Computed values

GGA-PBEsol gives hcp Al (P63/mmc) (+4.5% shear strain between [1-100] and [11-20]) (remark: doubtful: the differences between the cells may be largely numerical noise or rounding) a density of states within about 0.2 eV of the Fermi level of 0.417 states/eV per atom and a mean Fermi velocity of 14.71 10⁵ m/s.

GGA-PBE gives GeNa6S (P-6m2, #187) (remark: doubtful: it includes the strain energy of another functional's geometry) an energy of formation of -0.34 eV per atom.

r²SCAN+rVV10 predicts that As2O6Pb (P-31m, #162) has a volume of 12.6 Å³ per atom.

GGA-PBEsol predicts that N8Si5Zr (R-3m, #166) has a volume of 9.2 Å³ per atom.

PET-OMAD-S (machine-learned potential) predicts that CuLiSb (P63mc, #186) has a volume of 17.4 Å³ per atom.

revPBE predicts that AuInNiZr2 (Cmmm, #65) has a lowest optical phonon at the zone centre (negative if imaginary) of 66.96 cm⁻¹.

PET-OMat-S (machine-learned potential) predicts that SiGe5P8 (Pm) has a volume of 23.3 Å³ per atom.

HSE06@PBE gives ZrSi2O6 (C222) (-4.5% biaxial strain in the (100) plane, other dimensions held) a calculated smallest direct gap of 6.931 eV.

GGA-PBE predicts that AlAsBiGa (R3m, #160) (-0.5% biaxial strain in the (11-20) plane) has a density of states within about 0.2 eV of the Fermi level of 0.089 states/eV per atom, an energy relative to the unstrained cell of 0.435 meV/atom and a mean in-plane stress, positive in tension of -0.468 GPa.

GGA-PBE predicts that LiMgPtSn (F-43m, #216) has a density of states within about 0.2 eV of the Fermi level of 0.278 states/eV per atom, a mean Fermi velocity of 9.585 10⁵ m/s, a shear modulus (Hill average) of 42.26 GPa, a Young's modulus (Hill average) of 109.4 GPa, an elastic constant C11 of 114.9 GPa and an elastic constant C12 of 75.51 GPa.

GLLB-SC gives Al3As2P3SbTl3 (P31m, #157) a calculated band gap of 0.36 eV.

rigid-ion Morse (force field) gives titanium(IV) oxide (P42/mnm, #136) (on the lattice of SnO2) (remark: without LO-TO splitting) a top optical phonon of 734 cm⁻¹. Experiment gives unstrained TiO2 (rutile, P42/mnm) a highest zone-centre phonon of 826 cm⁻¹ (Raman).

GGA-PBE predicts that AlAs2Co2Cu2Ga (Pm, #6) (+1.2% biaxial strain in the (100) plane) has a lattice constant a of 5.686 Å, a lattice constant b of 3.384 Å, a lattice constant c of 5.927 Å, a density of 7.157 g/cm³, a mean distance to the nearest neighbour of 2.361 Å and a shortest distance from Ga to its first shell of neighbours of 2.386 Å.

GGA-PBE predicts that Si2VZr (Pmmm, #47) (on the lattice of ZrHfSi2) has a net moment of 0.11 μB per atom.

WC predicts that ruthenium oxide (P42/mnm, #136) (+2.4% biaxial strain in the (001) plane) has a density of states within about 0.2 eV of the Fermi level of 0.690 states/eV per atom.

DFT-LDA gives RhCo (P-6m2) (-2% biaxial strain in the (0001) plane) a density of states within about 0.2 eV of the Fermi level of 1.532 states/eV per atom, a mean Fermi velocity of 2.969 10⁵ m/s, a spin polarisation near the Fermi level of 18.01 % and a largest spin moment on one atom of 1.460 μB.

revPBE gives O2PbSTi (Pmm2, #25) (remark: doubtful: it includes the strain energy of another functional's geometry) an energy of formation of -1.62 eV per atom.

GGA-PBEsol gives Al3AsPSb (Cm, #8) (+4.5% biaxial strain in the (001) plane, other dimensions held) an energy relative to the unstrained cell of 44.22 meV/atom and a mean in-plane stress, positive in tension of 6.018 GPa.

RPBE predicts that MoN2Ti (P-6m2, #187) (on the lattice of ZrMoN2) has a calculated band gap of 0.00 eV.

HSE predicts that MoO8V3 (C2/m, #12) (+1.5% biaxial strain in the (001) plane) has a largest spin moment on one atom of 1.396 μB.

GGA-PBEsol gives AlNbO4 (P-4m2) (remark: doubtful) a mean electron mass of 0.69 electron masses.

PBE+U predicts that AlO3V (R32, #155) has a net moment of 0.40 μB per atom.

SCAN gives ordered In0.5Sc0.5N (P4/mmm, #123) a mean electron mass of 0.13 electron masses.

SCAN gives cubic perovskite lead titanium oxide (started as Pm-3m) a volume of 12.2 Å³ per atom. In the lab, PbTiO3 (P4mm) shows a volume of 12.63 Å³/atom (diffraction).